Compound; Symmetry; Case; Theory; Remark; Result; lab value
H4MgZnO4; C2/m; [010] axis strained uniaxially by -0.75%; PBE+D3(BJ); -; "lattice parameter a 10.71 Å; unit-cell edge length b 3.161 Å; lattice parameter c 5.535 Å; density 3.261 g cm⁻³; average distance from each atom to its closest neighbor 1.197 Å; minimum first-shell coordination distance d_min of Zn 2.116 Å"; -
quartz (silicon(IV) oxide); P3121; -; MACE-MPA-0 (machine-learned potential); -; formation energy per atom -2.97 eV atom⁻¹; formation enthalpy -910.7 kJ/mol (alpha quartz, single crystal, 298.15 K)
indium(II) selenide (InSe); -; two-dimensional crystal; PBEsol; -; E_vac − E_VBM 5.44 eV; -
Al2RhCo; P4/mmm; -; PET-OMat-S (machine-learned potential); -; "elastic tensor component C44 120.4 GPa; Hill-averaged Poisson ratio 0.292; longitudinal sound velocity vl (polycrystalline) 6.454 km/s; vt (polycrystal) 3.499 km/s; θD^el 498.9 K"; -
α-trisilicon tetranitride; -; under biaxial strain of -2.25% in the (0001) plane; GFN1-xTB (tight binding); -; calculated energy band gap 5.14 eV; unstrained Si3N4 (P31c): optical gap 5.6 eV (powder, diffuse reflectance edge)
TiZr2HfN4; Imma; Imma site ordering, fraction of unlike pairs = 62%; r2SCAN; doubtful: it includes the strain energy of another functional's geometry; total energy with respect to the Cmmm-ordered phase -8.855 meV atom⁻¹; -
beta-trigermanium tetranitride; P63/m; [1-100] axis strained by +1.5%, remaining dimensions unchanged; HSE06@PBE; -; calculated direct band gap 3.429 eV; -
Ta2ScLuO8; P2; -; revPBE; -; formation energy per atom -3.12 eV atom⁻¹; -
ZnHgSTe; Pmm2; -; SCAN; doubtful: it includes the strain energy of another functional's geometry; formation energy per atom -0.38 eV atom⁻¹; -
Ru2Y2GeSi; Pmn21; -; PBE; -; average DOS within approximately ±0.4 eV of the Fermi level 0.680 states/eV per atom; -
Fe3GeS4O; P-6m2; -; PBEsol; -; net spin moment 1.22 μB per atom; -
PdNi; R-3m; -; PBEsol; -; volume per atom 12.7 Å³ per atom; -